First-principles data

Formula; Symmetry; Case; Theory; Remark; Result; measured
Sr2Sb2O2S3; #12; As-for-S substitution (10-fold site), 1 of 9 replaced; TPSS; -; "theoretical max. energy gap near E_F 1.185 eV; theoretical highest occupied to lowest unoccupied eigenvalue gap 0.000 eV"; undoped Sr2Sb2O2S3 (P21/c): band gap 2.44 eV (powder, diffuse reflectance)
In4Ga2TeSe5; #156; -; HSE06+D3(BJ); -; "theoretical max. energy gap near E_F 0.989 eV; theoretical highest occupied to lowest unoccupied eigenvalue gap 0.989 eV"; -
InGa5As6; #115; Si-for-Ga substitution (site 3 of 3), 1 of 20 replaced; HSE06 hybrid DFT; -; "theoretical max. energy gap near E_F 0.856 eV; theoretical highest occupied to lowest unoccupied eigenvalue gap 0.000 eV"; -
KNaPH; #156; -; r2SCAN meta-GGA; -; "theoretical max. energy gap near E_F 1.554 eV; theoretical highest occupied to lowest unoccupied eigenvalue gap 1.554 eV"; -
KCeSiS4; #11; N-for-S substitution (site 2 of 3), dopant: N, 12.5%; HSE06 hybrid DFT; doubtful; theoretical max. energy gap near E_F 2.003 eV; undoped KCeSiS4 (P21/m): optical gap 2.68 eV (powder, diffuse reflectance)
zinc-blende cadmium sulfide; #216; Na-for-Cd substitution, 1 of 16 replaced; HSE06 hybrid DFT; -; "theoretical max. energy gap near E_F 2.215 eV; theoretical highest occupied to lowest unoccupied eigenvalue gap 0.000 eV"; undoped CdS (zincblende, F-43m): band gap 2.53 eV (300 K, direct)
RaAg2SnS4; #23; neutral Sn monovacancy, supercell of 32 atoms; OFR2; doubtful: the moment doesn't fit the electron count, so bands are partly filled on this k-mesh; "theoretical max. energy gap near E_F 0.693 eV; theoretical highest occupied to lowest unoccupied eigenvalue gap 0.000 eV"; -
ordered Mg0.5Zn0.5Se; #156; Sb-for-Se substitution (site 6 of 6), dopant: Sb, 5.56%; HSEsol; -; "theoretical max. energy gap near E_F 1.198 eV; theoretical highest occupied to lowest unoccupied eigenvalue gap 0.000 eV; total magnetic moment per cell 1 μ_B; largest single-site spin moment (m_max) 0.315 μ_B"; -
Cd3HgZn2S6; #156; In-for-Cd substitution (site 1 of 3), 1 of 12 replaced; HSE06 hybrid DFT; -; "theoretical max. energy gap near E_F 1.326 eV; theoretical highest occupied to lowest unoccupied eigenvalue gap 0.000 eV"; -
ordered Mg2Sn0.5Si0.5O4; #12; neutral Si-on-Mg antisite defect (4-fold site), supercell of 28 atoms; DFT-LDA; -; "theoretical max. energy gap near E_F 1.592 eV; theoretical highest occupied to lowest unoccupied eigenvalue gap 0.681 eV"; -
ScAgSe2; P-3m1; Ti substituting for Sc, 1 in 9; HSE06 hybrid DFT; doubtful; theoretical max. energy gap near E_F 1.236 eV; -
CsRbAg2ZrTe4; #3; neutral Ag monovacancy (site 2 of 2), supercell of 36 atoms; HLE17; -; "theoretical max. energy gap near E_F 1.846 eV; theoretical highest occupied to lowest unoccupied eigenvalue gap 0.000 eV"; -
Ag2HgSiS4; #31; Sb-for-Hg substitution, 1 of 4 replaced; HSE06 hybrid DFT; -; "theoretical max. energy gap near E_F 1.101 eV; theoretical highest occupied to lowest unoccupied eigenvalue gap 1.101 eV; total magnetic moment per cell 1 μ_B; largest single-site spin moment (m_max) 0.496 μ_B"; -
AsS2; P21; Ga substituting for As (site 3 of 4), 1 in 8; evGW@r2SCAN; -; "theoretical max. energy gap near E_F 2.692 eV; theoretical highest occupied to lowest unoccupied eigenvalue gap 2.692 eV"; -
RbK2TeH; #123; -; M06-2X; -; "theoretical max. energy gap near E_F 5.416 eV; theoretical highest occupied to lowest unoccupied eigenvalue gap 5.416 eV"; -
Ag3SbTe4; #31; Sn-for-Sb substitution, 1 of 4 replaced; HSE06 hybrid DFT; -; "theoretical max. energy gap near E_F 0.549 eV; theoretical highest occupied to lowest unoccupied eigenvalue gap 0.000 eV"; -